PBEsol predicts that ZnCu3S4 [P-43m, no. 215] has a theoretical density of 4.570 g/cm^3, an average distance from each atom to its closest neighbor of 2.238 Å, a lattice parameter a of 5.188 Å, a mean interatomic distance between zinc and its 4 nearest neighbouring atoms of 2.298 Å and a mean interatomic distance between copper and its 4 nearest neighbouring atoms of 2.230 Å.
HSE06@PBE predicts that stishovite (SiO2) has a calculated band-gap energy of 7.69 eV. In experiments on it, the optical gap is 8.75 eV (single crystal, 290 K, optical absorption threshold).
rev-vdW-DF2 gives the (11-20) surface plane of LiYPo2 [R-3m, no. 166] (13.1 Å film) (remark: doubtful: it includes the strain energy of another functional's geometry) a specific surface energy of 0.65 J m⁻².
WC predicts that the (100) surface plane of AgCuSb [P4/nmm, no. 129] (12.5 Å film) has a density of states within about 0.2 eV of the Fermi energy of 0.350 states/eV per atom.
vdW-DF3-opt2 gives vanadium-site titanium (Ti_V) in VZrCN [R-3m, no. 166] (1 in 8) a density of states within about 0.4 eV of the Fermi energy of 0.434 states/eV per atom.
PET-OMat-S (machine-learned potential) predicts that Ag3Br2Cl3 [Cm, no. 8] has a B0 of 12 GPa.
rVV10 predicts that thorium-site cerium (CeTh) in CaThBr6 [Pmma, no. 51] (25% Ce) has a calculated maximum gap around the Fermi energy of 0.256 eV and a calculated electronic gap between occupied and empty levels of 0.256 eV.
SCAN+rVV10 predicts that the (110) surface plane of TiNbV [P4/nmm, no. 129] (6.7 Å film) has a density of states within about 0.2 eV of the Fermi energy of 1.425 states/eV per atom.
MACE-MPA-0 (machine-learned potential) gives Ti substituting for W in β-WB [Cmcm] (1 in 14) an energy of substitution of -2.10 eV.
r2SCAN gives CaGeO3 wollastonite [P-1] a lattice parameter a of 7.301 Å, a unit-cell edge length b of 7.543 Å and a c-axis lattice parameter of 8.135 Å. Experiment gives it a = 7.269, b = 7.526, c = 8.094 Å (single crystal, single-crystal X-ray diffraction, on the paper's own axes).
BEEF-vdW predicts that the (0001) surface of Fe [R-3m] (19.3 Å film) has a density of states within about 0.2 eV of the Fermi energy of 1.503 states/eV per atom.
vdW-DF-cx gives Ta3Pd [Pm-3n, no. 223] a mean atomic volume of 17.0 A^3/atom.
SevenNet-l3i5 (machine-learned potential) predicts that Mg6PtAg2 [P-3m1, no. 164] (remark: without LO-TO splitting) has a highest optical phonon frequency at Γ of 261 cm⁻¹.
PBEsol predicts that Sn5Te6 [C2/m] (remark: without LO-TO splitting) has a highest optical phonon frequency at Γ of 140 cm⁻¹.
PBEsol predicts that Mg4NiCu2 [R-3m, no. 166] has a density of states within about 0.2 eV of the Fermi energy of 0.415 states/eV per atom, a Hill-averaged shear modulus GH of 27.32 GPa, an aggregate Young's modulus Y (VRH) of 72.03 GPa, a second-order elastic constant C11 of 106.1 GPa, a second-order elastic constant C12 of 59.37 GPa and a second-order elastic constant C13 of 41.90 GPa.
vdW-DF-C09 gives the (101) surface of Hf5MoRu4 [P4/mmm] (6.3 Å film) a density of states within about 0.2 eV of the Fermi energy of 0.684 states/eV per atom.
HSE06 gives the neutral strontium self-interstitial (Sr_i) in Sr2CuO2Cl [R-3m, no. 166] (24-atom cell) a calculated maximum gap around the Fermi energy of 2.570 eV and a calculated electronic gap between occupied and empty levels of 2.570 eV.
HISS gives the (010) surface plane of Bi3SbTe6 [P2_1/m, no. 11] (4.3 Å film) an ionization potential (IP) of 5.48 eV.
HSEsol predicts that the (11-20) surface plane of Ti2V4W3 [P-3m1, no. 164] (8.7 Å film) (remark: doubtful: it includes the strain energy of another functional's geometry) has a specific surface energy of 2.88 J m⁻².
HSE06 gives the (100) surface plane of Zn2GaNO2 [Cmc2_1, no. 36] (14.4 Å film) a specific surface energy of 0.82 J m⁻².
r2SCAN+D3(BJ) gives a neutral barium monovacancy (VBa) in BaSrNCl [R3m, no. 160] (28-atom cell) a net μ_spin per cell of 2 μ_B and a maximum local spin moment of 0.592 μ_B.
r2SCAN predicts that YAgSSe [R-3m, no. 166] has a lattice parameter a of 4.401 Å, a c-axis lattice parameter of 33.41 Å, a theoretical density of 5.473 g/cm^3, an average distance from each atom to its closest neighbor of 2.698 Å and a shortest nearest-neighbor distance of 2.668 Å.
rev-vdW-DF2 predicts that Lu6TeO12 [R-3, no. 148] has a harmonic mean of the directional hole effective masses of 2.107 m_0.
r2SCAN gives a neutral silicon-on-nickel antisite defect (SiNi) in ScRuNiSi2 [I-4m2, no. 119] (25-atom cell, from the pure elements) an E_form of 1.52 eV.
PBEsol predicts that the (11-20) surface of Ca4S3 [R-3m] (9.9 Å film) has a calculated band-gap energy of 0.00 eV.
HSE06 gives the (100) surface plane of NaCd2InS4 [I-42m, no. 121] (12.1 Å film) a calculated smallest valence-to-conduction band gap at the same k-point of 2.330 eV.
SOGGA gives gallium-site titanium (TiGa) in ZnGaNO [Pca2_1, no. 29] (1 in 8) (remark: doubtful: it includes the strain energy of another functional's geometry) an energy of substitution of -1.19 eV.
TM gives the (010) surface plane of Ag2Al [P2_1/m, no. 11] (10.4 Å film) (remark: doubtful) a density of states within about 0.2 eV of the Fermi energy of 0.277 states/eV per atom.
HSE06 predicts that aluminum-site silver (AgAl) in D03 Cu3Al (1 in 8) has a density of states within about 0.4 eV of the Fermi energy of 0.221 states/eV per atom.
r2SCAN gives a neutral aluminum monovacancy (VAl) in ScGa3Al2N6 [P-4m2, no. 115] (48-atom cell, from the pure elements) an E_form of 9.04 eV.
PET-OMat-S (machine-learned potential) predicts that the (010) surface plane of Pb3SnSe2Te2 [Cm, no. 8] (6.6 Å film) has a specific surface energy of 0.36 J m⁻².
HSE06 gives the (110) surface plane of InSn2Sb [I-42d, no. 122] (4.6 Å film) a calculated smallest valence-to-conduction band gap at the same k-point of 0.346 eV.